formula; space group; system; method; remark; result; experiment
VCoCdO4; Pmmn; -; r2SCAN; -; magnetic moment per atom 0.6 μ_B/atom; -
SnSi3CGe3; Cm; under biaxial strain of +3% in the (001) plane; GFN1-xTB (tight binding); -; average volume per atom 21 Å³/atom; -
AlCdCa; P-62m; -; PBEsol; -; average DOS within approximately ±0.2 eV of the Fermi level 0.581 states/eV per atom; -
Zn7S4Se3; R3m; under biaxial strain of -0.8% in the (0001) plane; MACE-MPA-0 (machine-learned potential); -; average volume per atom 21 Å³/atom; -
ordered TiCl1.5I1.5; Amm2; +1% uniaxial deformation along [100], cell otherwise fixed; optB88-vdW; -; largest single-site spin moment (m_max) 0.001 μB; -
ordered SnS0.5Se0.25Te0.25; Pmmm; keeping the Pb4S2SeTe lattice; PBEsol; doubtful; average DOS within approximately ±0.2 eV of the Fermi level 0.039 states/eV per atom; -
MnCoP; P-62m; -1.2% biaxial strain in the (0001) plane; PBE; -; magnetic moment per atom 1.0 μ_B/atom; unstrained MnCoP (Pnma): net moment = 1.01 μB/atom (from the magnetisation)
ordered Ge0.125Si0.875; Amm2; -; PBEsol; -; reciprocal of the direction-averaged inverse hole effective mass 0.201 m_e; -
NbMoCo6; P-6m2; -2.25% uniaxial strain along [0001]; LDA (VWN); -; "average DOS within approximately ±0.2 eV of the Fermi level 1.021 states/eV per atom; largest single-site spin moment (m_max) 0.000 μB"; -
rock salt indium nitride; -; -; vdW-DF2; -; average volume per atom 15 Å³/atom; InN (P63mc): volume = 15.39 Å³/atom (diffraction)
ordered Hf0.8Zr0.2N; I4/mmm; under biaxial strain of +2% in the (001) plane; LDA; -; "average DOS within approximately ±0.2 eV of the Fermi level 0.311 states/eV per atom; strain-induced change in total energy 18.03 meV/atom; average in-plane stress (tensile positive) 12.85 GPa"; -
VMoS4; P-6m2; external pressure of 0.5 GPa; rev-vdW-DF2; -; average volume per atom 17 Å³/atom; -
CuPt-ordered Ga2PAs; R3m; -1% biaxial strain in the (0001) plane; SCAN; -; "strain-induced change in total energy 2.532 meV/atom; average in-plane stress (tensile positive) -1.966 GPa"; -
In3PAs2; P3m1; -2% uniaxial strain along [0001]; PBE; -; average volume per atom 28 Å³/atom; -
GeBiSb3Te7; P3m1; under biaxial strain of -0.75% in the (0001) plane; PBE0@PBE; doubtful: the step to a band edge, which was taken from another method's bands, may not hold here; computed smallest direct gap 1.207 eV; -
aluminum oxychloride; Pmmn; +2% uniaxial deformation along [100], cell otherwise fixed; HSE06@PBE; -; computed smallest direct gap 7.359 eV; -
H2CoO2; P-3m1; under biaxial strain of -0.5% in the (0001) plane; r2SCAN+rVV10; doubtful: the average over energy may be far from the value at the Fermi level itself, and can even change the other way; average DOS within approximately ±0.2 eV of the Fermi level 1.005 states/eV per atom; -
Ge5SiN8; F-43m; -3% biaxial strain in the (001) plane; PET-MAD-S 1.6+D3(BJ) (machine-learned potential); -; average volume per atom 9 Å³/atom; -
WC-type molybdenum phosphide; -; -; PBE; -; average volume per atom 15 Å³/atom; volume = 14.35 Å³/atom (diffraction)
CoPdOSe; R3m; -; vdW-DF-C09; -; computed band-gap energy 0.0 eV; -
MoAl5; P6322; -; WC; doubtful: it includes the strain energy of another functional's geometry; formation energy -0.2 eV per atom; -
ordered Li0.5K0.5Br; P4/mmm; -; PBE+D3(BJ); -; average volume per atom 26 Å³/atom; -
LaAsO4; I41/amd; at 8 GPa; LDA; -; "softest optical mode frequency at q = 0 (negative if unstable) -59.99 cm⁻¹; ε∞ (isotropic average) 3.736; n∞ (orientational average) 1.933; refractive index difference ne − no 0.081"; -
Cu2ZnSnO4; P4mm; -; vdW-DF-C09; doubtful: it relaxed to a cell whose proportions differ from the given one's by over 8%; average DOS within approximately ±0.2 eV of the Fermi level 0.321 states/eV per atom; -